FePd₂Cu (P4/mmm, tetragonal), +1.5% uniaxial strain parallel to [001]; r²SCAN+rVV10; atomic volume: 13 Å³ per atom
YNiZn₄ (R3m, rhombohedral); SevenNet-l3i5 (machine-learned potential); atomic volume: 16 Å³ per atom
tetragonal zirconium(IV) oxide, under biaxial strain of +2% in the (100) plane; PET-MAD-S 1.6 (machine-learned potential); atomic volume: 12 Å³ per atom; vs experimental value: unstrained ZrO2 (P42/nmc): volume 11.13 Å³/atom (diffraction)
SrMg (Pmma, orthorhombic); r2SCAN; atomic volume: 37 Å³ per atom
InGa3P3Sb (P3m1); r2SCAN; atomic volume: 24 Å³ per atom
CaLa (P6̄m2, hexagonal); PET-OMat-S (machine-learned potential); atomic volume: 39 Å³ per atom
BaSi6N8O (Imm2), -2.4% biaxial strain in the (001) plane; r²SCAN+rVV10+SOC; atomic volume: 11 Å³ per atom
Li₂SiTe₃ (Cc, monoclinic); PBEsol; atomic volume: 29 Å³ per atom
Mg₃ZnO₄ (P6̄m2, hexagonal); SevenNet-0 (machine-learned potential); atomic volume: 11 Å³ per atom
ZrTiZn (P4/nmm, tetragonal); r2SCAN; atomic volume: 18 Å³ per atom
Cd₄SnGeO₈ (C2/m, monoclinic), under biaxial strain of +1.5% in the (010) plane; MACE-MPA-0 (machine-learned potential); atomic volume: 14 Å³ per atom
Hf₂TiNbGe₂ (P4̄m2, tetragonal); PBEsol; atomic volume: 17 Å³ per atom